DFT results

NiTa2O6 [P42/mnm]
functional: DFT-r2SCAN
magnetization M: 0.2 μ_B/atom

C14 YOs2 [P63/mmc]
functional: vdW-DF3-opt2
magnetization M: 0.0 μ_B/atom

Sc-Ni compound ScNi2 [Fd-3m]
functional: DFT-PBEsol
magnetization M: 0.0 μ_B/atom

alpha-manganese monoarsenide [P63/mmc]
functional: PBE+U
magnetization M: 2.0 μ_B/atom
experiment: saturation moment per atom = 1.7 μB (hexagonal NiAs-type, single crystal, 0 K, magnetization)

perovskite potassium trifluoronickelate [Pm-3m]
functional: optB86b-vdW
remark: in its own antiferromagnetic order
magnetization M: 0.0 μ_B/atom

barium gadolinium niobate double perovskite [I4/m]
functional: PBE0
magnetization M: 0.7 μ_B/atom

orthorhombic perovskite NaOsO3
functional: vdW-DF-cx
remark: in its own antiferromagnetic order
magnetization M: 0.0 μ_B/atom

Sc5Ga3 [P63/mcm]
functional: B3LYP
magnetization M: 0.0 μ_B/atom